Calculated properties

With r2SCAN, we obtain for B2 AuMg an average DOS within approximately ±0.2 eV of the Fermi level of 0.270 states/eV per atom and a mean Fermi speed of 14.04 10⁵ m/s.
Calculations on Ba₄Zn₃HgAs₄ [P1] with r2SCAN+D3(BJ)-ATM yield a cell volume per atom of 29 Å3/atom.
Calculations on SrGa₄Se₇ [C2/c] with r2SCAN yield a cell volume per atom of 28 Å3/atom.
With HSE06, we obtain for YAgS₂ [P2₁2₁2₁] (on the lattice of YAgSe2) (remark: doubtful) a lowest ω_opt(Γ) (< 0 if imaginary) of 20.66 cm-1.
Calculations on Hf₃ZrC [Pm-3m] with vdW-DF-C09 (remark: doubtful) yield an average DOS within approximately ±0.2 eV of the Fermi level of 1.206 states/eV per atom.
Calculations on NbCoPtSi₂ [I-4m2] with PET-OMat-S (machine-learned potential) yield a C44 of 52.00 GPa, a VRH Poisson's ratio of 0.334, a polycrystalline longitudinal elastic wave velocity v_l of 5.531 km/s, a shear sound speed (polycrystalline) of 2.761 km/s and a Debye temperature from elastic wave velocities of 380.5 K.
With r2SCAN, we obtain for KRhS₂ [P-3m1] an effective mass of electrons of 0.46 m0.
With r2SCAN, we obtain for AgAl₅ [Pmmm] an average DOS within approximately ±0.2 eV of the Fermi level of 0.353 states/eV per atom.
Calculations on TaP₄ [C2/c] with PBEsol yield a B_0 of 134 GPa.
Calculations on AuSnAs [P3m1] with r2SCAN+rVV10 yield an average DOS within approximately ±0.2 eV of the Fermi level of 0.449 states/eV per atom and a mean Fermi speed of 9.667 10⁵ m/s.
Calculations on PbGeSi₃ [R3m] with MS2 (remark: doubtful: it includes the strain energy of another functional's geometry) yield a heat of formation of 0.3 eV/atom.
With r2SCAN, we obtain for CsSnH [Ama2] (+0.75% shear strain between [010] and [100]) an energy difference ΔE with respect to the unstrained lattice of 0.009 meV per atom and a τ_shear of 0.012 GPa.
Calculations on Zr₃AgZn₂ [P4/mmm] with r2SCAN (remark: doubtful: it relaxed to a cell whose proportions differ from the given one's by over 8%) yield a cell volume per atom of 19 Å3/atom.
Calculations on Bi₂Te₂O₇ [C2/m] (-1% uniaxial strain along [100]) with PBEsol (remark: without LO-TO splitting) yield a maximum zone-center phonon frequency (no LO-TO splitting) of 677 cm-1.
Measurements on Bi2Se2Te (alloy, R-3m) find a band gap of 0.25 eV (ARPES at 10-80 K). With TM, we obtain for skippenite (Bi₂Se₂Te) a theoretical E_g^dir of 0.860 eV.
Calculations on Ga4AlAs4N [P1] with PET-OMat-S+D3(BJ) (machine-learned potential) yield a polycrystalline longitudinal elastic wave velocity v_l of 5.286 km/s, a shear sound speed (polycrystalline) of 3.048 km/s and a Debye temperature from elastic wave velocities of 372.2 K.